Computed values

ordered Ga0.5Al0.5As0.5Sb0.5 (P3m1, trigonal), biaxial ε∥ = -3.6%, (0001) plane
functional: DFT (r2SCAN)
volume: 24.4 Å³/atom

YCa2N2 (C2/m, monoclinic)
functional: DFT (PBEsol)
density of states within about 0.4 eV of the Fermi level: 0.173 states/eV per atom
highest zone-centre vibration of the computed cell: 533.1 cm⁻¹

InAgCl4 (I-4, tetragonal)
functional: PET-MAD-S 1.6+D3(BJ) (machine-learned potential)
elastic constant C44: 5.10 GPa
Poisson's ratio (Hill average): 0.372
longitudinal speed of sound in a polycrystal: 2.174 km/s
transverse speed of sound in a polycrystal: 0.981 km/s
elastic Debye temperature: 107.7 K

NbSc2LiO6 (R3, rhombohedral)
functional: vdW-DF2
remark: doubtful
hole mass (harmonic mean over directions): 5.210 m_e

HfScZn2 (Fm-3m)
functional: PET-OMAD-S (machine-learned potential)
bulk modulus: 96 GPa

TiWC2 (R3m)
functional: SevenNet-0 (machine-learned potential)
volume: 10.5 Å³/atom

Al3B2As5 (Imm2, orthorhombic)
functional: hybrid DFT (HSE06)
calculated band gap: 1.37 eV

LuLaCdSiO6 (R3, rhombohedral)
functional: WC
volume: 11.9 Å³/atom

BaTiAs2S8 (P-3)
functional: GLLB-SC
hole mass (harmonic mean over directions): 1.285 m_e

ordered RbTa0.5Nb0.5O3 (Amm2, orthorhombic)
functional: DFT (r2SCAN)
remark: doubtful: it includes the strain energy of another functional's geometry
formation energy: -2.80 eV/atom

Heusler Co2FeGe (Fm-3m, cubic), uniaxial strain ε = -1.2% along [110]
functional: r2SCAN+SOC
net magnetic moment: 1.50 μB/atom
observed: unstrained Co2FeGe (full-Heusler, Fm-3m): saturation moment per atom 1.425 μB

ZnCd2Mg3Se6 (P3m1, trigonal), in the Mg3Cd2ZnS6 lattice
functional: hybrid DFT (HSE06)
calculated band gap: 2.45 eV

ordered Ta0.5Nb0.5As0.5P0.5 (Pc, monoclinic), biaxial ε∥ = +1%, (010) plane
functional: SOGGA
energy relative to the unstrained cell: 4.331 meV/atom
mean in-plane stress, positive in tension: 4.428 GPa

BiSbAs2 (R3m, rhombohedral), uniaxial strain ε = -0.5% along [1-100]
functional: optPBE-vdW
density of states within about 0.2 eV of the Fermi level: 0.165 states/eV per atom
energy relative to the unstrained cell: 0.134 meV/atom
uniaxial stress, positive in tension: -0.290 GPa

Zn3Rh2Y (P6/mmm, hexagonal)
functional: DFT (r2SCAN)
formation energy: -0.60 eV/atom

TaRuAs (F-43m)
functional: DFT (r2SCAN)
formation energy: -0.52 eV/atom

SiP (R3m, rhombohedral), uniaxial strain ε = +2% along [1-100]
functional: M06-SX
calculated band gap: 0.61 eV
observed: unstrained SiP (Cmc21): band gap 1.71 eV

CdPd2Pt (P4/mmm, tetragonal)
functional: r2SCAN+SOC
density of states within about 0.2 eV of the Fermi level: 0.809 states/eV per atom
mean Fermi velocity: 3.778 10⁵ m/s

ordered GaAs0.4Sb0.6 (R3m, rhombohedral)
functional: HISS
remark: doubtful
calculated smallest direct gap: 0.330 eV

Zn3PdY3Si2 (P-62m, hexagonal)
functional: vdW-DF-cx
remark: doubtful: it includes the strain energy of another functional's geometry
formation energy: -0.74 eV/atom

Au2MgF8 (C2/m, monoclinic)
functional: DSH
calculated band gap: 6.41 eV

CuAg (Pm-3m, cubic)
functional: HISS
density of states within about 0.2 eV of the Fermi level: 0.240 states/eV per atom
mean Fermi velocity: 12.79 10⁵ m/s

ordered V4Mo0.5W0.5Al (I4/mmm, tetragonal)
functional: WC
density of states within about 0.4 eV of the Fermi level: 0.985 states/eV per atom

HfTi2C3 (P3m1)
functional: MACE-MPA-0 (machine-learned potential)
remark: doubtful
bulk modulus: 227 GPa